First-principles data

| Compound | Symmetry | Case | Functional | Remark | Result | experiment |
|---|---|---|---|---|---|---|
| anatase TiO2 | I41/amd | Mg on Ti's site next to N on O's site | r²SCAN | - | metastable charge-state transition level (4+/3+) referenced to the VBM 0.46 eV; metastable charge-state transition level (3+/2+) referenced to the VBM 1.67 eV; metastable charge-state transition level (2+/+) referenced to the VBM 1.63 eV; metastable charge-state transition level (+/0) referenced to the VBM 1.49 eV; metastable charge-state transition level (0/-) referenced to the VBM 2.06 eV; metastable charge-state transition level (-/2-) referenced to the VBM 1.39 eV | - |
| Sr4Ba3O7 (001) | Immm, No. 71 | top layer half a plane of BaO, then SrO, from the bulk band edges | r²SCAN | - | ionization potential (IP) 3.1 eV | - |
| SnCa | Cmcm, No. 63 | calcium–tin anti-site defect pair, charge: 0 | r²SCAN | - | energy cost of swapping two nearby atoms 3.22 eV | - |
| Al2Cs3Sb3 | P21/m, No. 11 | Al_i defect | r²SCAN+rVV10 with HSE06 band edges | - | full width at half maximum of the emission band at room temperature for hole capture at charge 0 0.28 eV | - |
| TiBi2O5 (101) | Pnma, No. 62 | top layer half a plane of O, then O, Ti, half a plane of O and Bi | r²SCAN | - | perpendicular relaxation of the outermost oxygen atoms away from the slab's central plane -1.01 Å | - |
| wurtzite-stannite Cu2ZnGeS4 | Pmn21 | Ge on Zn's site | HSE06 | further charges may be stable | charge-state transition level (2+/+) referenced to the VBM 0.30 eV; charge-state transition level (2+/+) under the CBM 1.47 eV; charge-state transition level (+/0) referenced to the VBM 0.36 eV; charge-state transition level (+/0) under the CBM 1.41 eV | - |
| K2V3O8 | P4bm | (100) surface, ending in O over K, from the bulk band edges | r²SCAN+U | - | E_vac − E_CBM 3.6 eV | - |
| Ga4Zr5 | P63/mcm, No. 193 | gallium–zirconium anti-site defect pair, charge: 0 | r²SCAN | - | energy cost of swapping two nearby atoms 1.91 eV | - |
| Heusler Co2TiAl | Fm-3m | neutral Co vacancy, Co-rich | r²SCAN | - | E_f 1.5 eV | - |
| B1 ScS | - | manganese dissolved at low concentration | r²SCAN | it replaces Sc | solution energy referenced to the solute chemical potential at saturation 1.23 eV; ΔV -0.5 Å³ per solute atom; solute magnetic moment 4.2 μ_B | - |
| Ag3SbSe4 | Pmn21, No. 31 | self-trapped electron polaron | r²SCAN+rVV10 | no self-trapped carrier was found | self-trapping energy 0.00 eV | - |
| AlInCu2Se4 | I-4, No. 82 | Mg_In defect | HSE06 | - | charge-state transition level (0/-) referenced to the VBM 0.08 eV; charge-state transition level (0/-) under the CBM 1.39 eV | - |
| NiAs-type FeSb | P63/mmc, No. 194 | - | r²SCAN | - | density of states at the Fermi energy including spin-orbit interaction 0.49 per eV per atom | - |
| MgTi2O10P2 (001) | P21/c, No. 14 | top layer Ti, then 2 O | r²SCAN | - | surface energy γ 1.3 J m-2 | - |
| La5V2O12 | C2 | (100) surface, ending in 2 La over 4 O, from the bulk band edges | HSE06 | - | ionization potential (IP) 3.5 eV | - |
| alpha-cristobalite GaPO4 (001) | - | top layer half a plane of Ga, then O | r²SCAN | - | occupied surface-state energy relative to the VBM 0.66 eV; unoccupied surface-state position below the conduction band edge 0.50 eV; mean tensile surface stress (τ11 + τ22)/2 -1.0 N/m | - |
| Tb3Si2S8I (001) | C2/c, No. 15 | top layer Si, then S, from the bulk band edges | HSE06 | 4f levels left out | ionization potential (IP) 7.2 eV | - |
| InAl3P4 | P-43m | Mg on In's site | HSE06 | - | charge-state transition level (0/-) referenced to the VBM 0.14 eV; charge-state transition level (0/-) under the CBM 2.27 eV | - |
| SnGeO4 | I41md, No. 109 | N_O defect, crystallographic site 8b, atomic coordinates (0, 0.19, 0.73) | r²SCAN with HSE06 band edges | - | charge-state transition level (+/0) referenced to the VBM 0.15 eV; charge-state transition level (+/0) under the CBM 2.91 eV; charge-state transition level (0/-) referenced to the VBM 2.29 eV; charge-state transition level (0/-) under the CBM 0.77 eV | - |
| defect chalcopyrite Ga2ZnS4 | I-4, No. 82 | V_S defect | r²SCAN with HSE06 band edges | further charges may be stable | zero-phonon line (ZPL) for electron capture at q = +2 1.88 eV; relaxation energy E_rel (electron capture, initial charge +2) 1.05 eV; average vibrational quantum for electron capture by a centre of charge +2 15 meV; lower limit on the Huang–Rhys factor for electron capture by a center of charge +2 69.5; classical NMP barrier (e⁻ capture, initial charge state +2) 0.16 eV; luminescence band maximum for radiative capture of an electron by the defect with charge +2 0.83 eV | - |
| Ga5P3Se3 | Pmm2, No. 25 | N_Se defect, Wyckoff position 2h (0.5, 0.34, 0.73) | HSE06 | further charges may be stable | charge-state transition level (+/0) referenced to the VBM 0.21 eV; charge-state transition level (+/0) under the CBM 1.38 eV; charge-state transition level (0/-) referenced to the VBM 0.37 eV; charge-state transition level (0/-) under the CBM 1.22 eV | - |
| ScGa0.767Si0.233 | Cmcm, No. 63 | random substitutional alloy | r²SCAN | - | E_f -0.7 eV/atom | - |
| GaVNi2 | Fm-3m, No. 225 | - | r²SCAN | - | average volume per atom 12 Å³ per atom | volume = 12.23 Å³/atom (diffraction) |
| Ni3O4 (111) | Fd-3m, No. 227 | top layer half a plane of Ni, then Ni and 4 O | r²SCAN | - | mean tensile surface stress (τ11 + τ22)/2 0.3 N/m | - |
| Sr3W2O9 | C2/c | (10-2) surface, ending in O over O, from the bulk band edges | HSE06 | - | ionization potential (IP) 7.8 eV | - |
| AlHg2AgTe4 | I-42m, No. 121 | Al_Hg defect, in the growth limit that most favours this defect | r²SCAN+rVV10 with HSE06 band edges | - | formation energy (EF = Eg/2) 0.13 eV | - |
| HfO2 | - | As_i migration, monoclinic, charge state +3 | r²SCAN | this method missed its lab check | migration barrier along [1 0 1] 3.31 eV | - |
| Ga0.508In0.492P | F-43m, No. 216 | random substitutional alloy | HSE06 | - | calculated band gap in the presence of spin-orbit coupling 1.95 eV; calculated Eg bowing factor 0.70 eV | In0.492Ga0.508P (R3m): band gap = 1.81 eV (film, 298 K, direct, spontaneously ordered along [111], PL peak energy, photoluminescence peak) |
| Na2CrO4·4H2O | P21/c | (011) surface, ending in H over H and Na2O3, from the bulk band edges | HSE06 | - | ionization potential (IP) 7.8 eV | - |
| HfZrO4 | P21 | H on O's site, site 2a at 0.43 0.14 0.37 | DD-RSH-CAM | further charges may be stable | charge-state transition level (+/0) referenced to the VBM 5.62 eV; charge-state transition level (+/0) under the CBM 1.12 eV; charge-state transition level (0/-) referenced to the VBM 5.67 eV; charge-state transition level (0/-) under the CBM 1.07 eV | - |
| CsSbH2Cl8 | P-1, No. 2 | W_Sb defect, in equilibrium with the host's decomposition products | r²SCAN+rVV10 with HSE06 band edges | further charges may be stable | formation energy (EF = Eg/2) 0.01 eV | - |
| Zr0.25V0.75N | Fm-3m, No. 225 | random substitutional alloy | r²SCAN | - | ΔE_mix 27.9 meV per atom; interaction parameter Ω 0.297 eV per shared site; theoretical density 6.26 g/cc; V/V_Vegard − 1 3.1 % | - |